intermetallic NaCd (#59) by PW91 -> volume 25.4 Å³ per atom
indium gold oxide InAu₇O₄ (#12) by GGA-PBE -> volume 19.5 Å³ per atom
WSnC2 (P3m1) by GGA-PBEsol -> volume 14.2 Å³ per atom
lutetium tantalum oxide LuTaO₄ (#115), at 2.5 gigapascals by AM05 -> volume 10.7 Å³ per atom [measured: LuTaO4 (P2/c) at ambient pressure: volume 11.92 Å³/atom (diffraction)]
Ruddlesden-Popper Sr₃Mn₂O₇ by r²SCAN -> volume 12.1 Å³ per atom
indium arsenide InAs (#123) by GGA-PBEsol -> volume 23.1 Å³ per atom [measured: InAs (F-43m): volume 27.79 Å³/atom (diffraction)]
TaSSe (#187) by PBE+D3(BJ) -> volume 19.6 Å³ per atom
copper gallium sulfide CuGaS₂ (#25) by WC -> volume 18.6 Å³ per atom [measured: CuGaS2 (I-42d): volume 18.72 Å³/atom (diffraction)]
α-Sn (#227), +1.6% uniaxial strain parallel to [001] by GGA-PBEsol -> volume 35.0 Å³ per atom [measured: unstrained Sn (Fd-3m): volume 34.19 Å³/atom (diffraction)]
ordered In₀.₄Ga₀.₄Al₀.₂As (#8), +1% uniaxial strain parallel to [001] by GGA-PBEsol -> volume 24.9 Å³ per atom
Hf₃GeO₈ (#221) by GGA-PBEsol -> volume 10.3 Å³ per atom
ordered HfS₀.₅Se₀.₇₅Te₀.₇₅ (#156), -2% uniaxial strain parallel to [11̄00] by PBE+D3(BJ) -> volume 24.9 Å³ per atom
ordered SnS₀.₆Te₀.₄ (#139) by DFT-LDA -> volume 26.1 Å³ per atom
ordered Mg₀.₅Cd₀.₅S (#160) by WC -> volume 24.1 Å³ per atom
ordered Hf₀.₅Zr₀.₅NbN₂ (#25) by PET-OMat-S (machine-learned potential) -> volume 11.4 Å³ per atom
AgGaSeTe (#156), -1.6% uniaxial strain parallel to [0001] by PET-OMat-S (machine-learned potential) -> volume 23.3 Å³ per atom
intermetallic RuNiAl₂ (#123), (001) in-plane biaxial strain of -0.8% by GGA-PBEsol -> volume 12.5 Å³ per atom
antiferrodistortive SrTiO₃ by PET-OMAD-S (machine-learned potential) -> volume 11.7 Å³ per atom [measured: volume 11.84 Å³/atom (diffraction)]
PdTeSe (#14) by SevenNet-0 (machine-learned potential) (remark: doubtful: this method may have relaxed the cell to another structure than the given one) -> volume 22.7 Å³ per atom
gallium aluminum arsenide Ga₂AlAs₃ (#156) by GGA-PBEsol -> volume 22.8 Å³ per atom
potassium lanthanum hafnium oxide KLaHf₂O₆ (#38), at 8 gigapascals by MACE-MPA-0 (machine-learned potential) -> volume 13.4 Å³ per atom
Au by DFT-LDA -> volume 16.7 Å³ per atom [measured: volume 16.88 Å³/atom (293 K, diffraction)]
KLaZrTiO₆ (#82), (001) in-plane biaxial strain of -1.5% by r²SCAN -> volume 12.6 Å³ per atom
fcc Fe (#225) by GGA-PBE (remark: not the ground state; doubtful) -> volume 10.7 Å³ per atom [measured: volume 11.58 Å³/atom (diffraction)]
hafnium nitride Hf₃N₄ (#227) by SevenNet-l3i5+D3(BJ) (machine-learned potential) -> volume 13.1 Å³ per atom [measured: Hf3N4 (I-43d): volume 10.75 Å³/atom (diffraction)]
hafnium nitride HfN (#194) by GGA-PBE -> volume 12.0 Å³ per atom [measured: HfN (Fm-3m): volume 11.53 Å³/atom (diffraction)]
3R-NbS₂ by PBE+D3(BJ) -> volume 18.5 Å³ per atom
wurtzite GaP by r²SCAN -> volume 20.6 Å³ per atom [measured: GaP (F-43m): volume 20.24 Å³/atom (diffraction)]
HgS2 (Pa-3) by PBE+D3(BJ) -> volume 22.2 Å³ per atom
cadmium beryllium fluoride CdBeF₄ (#65) by PBE+U -> volume 11.7 Å³ per atom
intermetallic RhCo (#166), at 1.5 gigapascals by MACE-MPA-0 (machine-learned potential) -> volume 12.9 Å³ per atom
intermetallic Nb₂NiCo₃ (#194) by PET-OMat-S (machine-learned potential) -> volume 12.8 Å³ per atom